{"compound": "GaAlB2N4", "space_group": "R3m", "system": "at 10 GPa", "method": "r2SCAN+rVV10", "calculated band-gap energy [eV]": 3.14}
{"compound": "monoclinic Cu2ZnSnS2TeSe", "space_group": "Cm, No. 8", "method": "rev-vdW-DF2", "calculated band-gap energy [eV]": 0.00}
{"compound": "orthorhombic perovskite strontium zirconium oxide", "space_group": "Pnma, No. 62", "system": "+2% equibiaxial strain in (001)", "method": "HSE06 hybrid DFT", "calculated band-gap energy [eV]": 5.14}
{"compound": "monoclinic Na2ZnGeS3Te", "space_group": "Cm, No. 8", "system": "with the lattice vectors of Ag2ZnGeS3Te", "method": "HSE06 hybrid DFT", "calculated band-gap energy [eV]": 1.94}
{"compound": "cubic TiRh2Zn", "space_group": "Fm-3m, No. 225", "method": "HSEsol+SOC", "calculated band-gap energy [eV]": 0.00}
{"compound": "monoclinic In2PSb", "space_group": "Cm, No. 8", "method": "HSE06 hybrid DFT", "calculated band-gap energy [eV]": 0.45}
{"compound": "tetragonal Bi3S3O2", "space_group": "I4/mmm, No. 139", "system": "-3% [100] uniaxial strain", "method": "HSE06+D3(BJ)", "calculated band-gap energy [eV]": 0.36}
{"compound": "trigonal SrCa2As2", "space_group": "P-3m1, No. 164", "system": "+2.4% equibiaxial strain in (0001)", "method": "r2SCANh", "calculated band-gap energy [eV]": 2.21}
{"compound": "Ti7MnGe4", "space_group": "C2/m", "method": "HSE06 hybrid DFT", "calculated band-gap energy [eV]": 0.00}
{"compound": "ZnGa4P4S", "space_group": "R3m", "system": "+1.5% biaxial strain in the (11-20) plane, other dimensions held", "method": "HSE12", "calculated band-gap energy [eV]": 2.47}
{"compound": "tetragonal CuAu2AsS4", "space_group": "I-42m, No. 121", "method": "optB88-vdW", "calculated band-gap energy [eV]": 0.00}
{"compound": "orthorhombic PdAuAgIn", "space_group": "Pmmm, No. 47", "method": "BLYP", "remark": "doubtful: it relaxed to a cell whose proportions differ from the given one's by over 8%", "calculated band-gap energy [eV]": 0.00}
{"compound": "cubic TiFeCoGa", "space_group": "F-43m, No. 216", "system": "with the lattice vectors of TiFeCoAl", "method": "HSE06 hybrid DFT", "calculated band-gap energy [eV]": 1.03}
{"compound": "Ag", "space_group": "Fm-3m", "method": "HSE12s", "calculated band-gap energy [eV]": 0.00, "experiment": "band gap 0 eV (a metal, no gap)"}
{"compound": "trigonal GaAl2PSb2", "space_group": "P3m1, No. 156", "method": "HSE06 hybrid DFT", "calculated band-gap energy [eV]": 0.19}
{"compound": "monoclinic CrGaV2O8", "space_group": "C2/m, No. 12", "method": "r2SCAN meta-GGA", "calculated band-gap energy [eV]": 2.08}
{"compound": "tetragonal Cs2SnCl4IBr", "space_group": "I4mm, No. 107", "method": "DFT-LDA", "calculated band-gap energy [eV]": 0.74}
{"compound": "trigonal strontium hexafluoroplumbate", "space_group": "P312, No. 149", "system": "with the lattice vectors of SrSnF6", "method": "r2SCAN meta-GGA", "calculated band-gap energy [eV]": 4.61}
{"compound": "HgSiPH", "space_group": "P3m1", "method": "HSE06 hybrid DFT", "calculated band-gap energy [eV]": 1.38}
{"compound": "B-vanadia", "system": "sheared by +4.5% between the [001] and [010] axes", "method": "HSE06 hybrid DFT", "calculated band-gap energy [eV]": 2.67, "experiment": "unstrained V2O5 (Pmmn): band gap 2.1 eV"}
{"compound": "trigonal Hf2Zr2S3Se5", "space_group": "P3m1, No. 156", "system": "-1.5% equibiaxial strain in (0001)", "method": "DFT-LDA", "remark": "doubtful: the gap is so narrow that the bands may be crossed or inverted", "calculated band-gap energy [eV]": 0.02}
{"compound": "tetragonal K2PbF2Cl2", "space_group": "I4/mmm, No. 139", "method": "r2SCAN meta-GGA", "calculated band-gap energy [eV]": 3.82}
{"compound": "LaAgCdAs2", "space_group": "P3m1", "method": "GGA-PBEsol", "calculated band-gap energy [eV]": 0.48}
{"compound": "monoclinic Li6YLuAs4", "space_group": "C2/m, No. 12", "system": "+2% equibiaxial strain in (100)", "method": "DD-RSH-CAM+SOC", "calculated band-gap energy [eV]": 0.57}
{"compound": "Rb4Au4Se2TeS", "space_group": "Imm2", "method": "DFT-LDA", "calculated band-gap energy [eV]": 1.57}
{"compound": "Ba4SSe3", "space_group": "P4/mmm", "method": "DD-RSH-CAM", "calculated band-gap energy [eV]": 3.52}
{"compound": "orthorhombic ScGeSe3", "space_group": "Cmc2_1, No. 36", "system": "+1% equibiaxial strain in (010)", "method": "HSE06 hybrid DFT", "calculated band-gap energy [eV]": 0.00}
{"compound": "AgHg2InSe4", "space_group": "I-42m", "system": "-2% biaxial strain in the (001) plane", "method": "GGA-PBEsol", "calculated band-gap energy [eV]": 0.00}
{"compound": "rhombohedral PdPtH6", "space_group": "R-3, No. 148", "system": "+1.6% (10-10) biaxial strain, out-of-plane dimension fixed", "method": "DFT-LDA", "calculated band-gap energy [eV]": 0.00}
{"compound": "hexagonal TiCu2", "space_group": "P6/mmm, No. 191", "system": "with the lattice vectors of TiAg2", "method": "optB88-vdW", "calculated band-gap energy [eV]": 0.00}
{"compound": "Ag2Al", "space_group": "Cmcm", "method": "HSE06 hybrid DFT", "calculated band-gap energy [eV]": 0.00}
{"compound": "rhombohedral BaSbO3", "space_group": "R-3, No. 148", "system": "-2.25% equibiaxial strain in (11-20)", "method": "HISS+SOC", "calculated band-gap energy [eV]": 2.24, "experiment": "unstrained BaSbO3 (breathing-distorted cubic perovskite, Fm-3m): smallest direct gap 2.54 eV (powder, 300 K, diffuse reflectance spectroscopy)"}